First-principles data

DFT (LDA) run on BeZnSe2 in Pmc21, no. 26 finished: ΔH_f = -0.73 eV per atom
DFT (r2SCAN) run on LiCuGa2O4 in P-6m2 (remark: without LO-TO splitting) finished: top zone-centre optical mode = 905 cm^-1
SevenNet-0 (machine-learned potential) run on Cu2SiS3 in Cmc21, no. 36 finished: atomic volume = 17.8 Å3/atom
WC run on Nb2IrCu in P4/mmm, no. 123, at the lattice parameters of Nb2IrPd finished: near-Fermi-level density of states (DOS, window half-width ≈ 0.2 eV) = 0.920 states/eV per atom, avg. Fermi velocity v_F = 4.354 10⁵ m/s
hybrid DFT (HSE06) run on MgZnTiSnO6 in R3, no. 146 finished: calculated electronic band gap = 4.59 eV
rVV10 run on HfMo3Se2Te6 in P3m1 finished: incompressibility = 38 GPa
DFT (r2SCAN) run on In2AlGaB2N6 in P1, no. 1, at 3 GPa finished: min. optical phonon freq. at Γ (imag. as negative) = 118.0 cm^-1, ε_∞ (isotropic average) = 5.378, n_∞ (orientational average) = 2.319
PET-MAD-S 1.6 (machine-learned potential) run on TiV2Si2 in P4/mbm, no. 127 finished: min. optical phonon freq. at Γ (imag. as negative) = 163.1 cm^-1
PET-OMat-S (machine-learned potential) run on half-Heusler MgAuSn finished: atomic volume = 23.1 Å3/atom; vs expt.: volume 21.95 Å³/atom (diffraction)
MS0 run on Ag3Sb in Pmmn, no. 59, (010) in-plane biaxial strain of +2.25% finished: near-Fermi-level density of states (DOS, window half-width ≈ 0.2 eV) = 0.209 states/eV per atom, strain energy = 7.153 meV atom⁻¹, average in-plane stress (tensile positive) = 2.773 GPa
DFT (PBEsol) run on AlB3P2As2 in P3m1, no. 156, (0001) in-plane biaxial strain of +2% finished: calculated electronic band gap = 0.00 eV
PET-MAD-S 1.6+D3(BJ) (machine-learned potential) run on CuAu-ordered CuInS2 in P-4m2, no. 115 finished: min. optical phonon freq. at Γ (imag. as negative) = 61.62 cm^-1
DFT (LDA) run on Mg3Ir2RuIn3 in P-62m, no. 189 finished: atomic volume = 16.9 Å3/atom
WC run on Cs2La2SSe3 in P3m1, +1.5% biaxial strain in the (0001) plane finished: strain energy = 3.267 meV atom⁻¹, average in-plane stress (tensile positive) = 1.021 GPa
hybrid DFT (HSE06) run on Mg2SeTe in P3m1, no. 156, at 6 GPa finished: calculated electronic band gap = 2.92 eV
DFT (LDA) run on Pb3Si in Pmma (remark: without LO-TO splitting) finished: top zone-centre optical mode = 296 cm^-1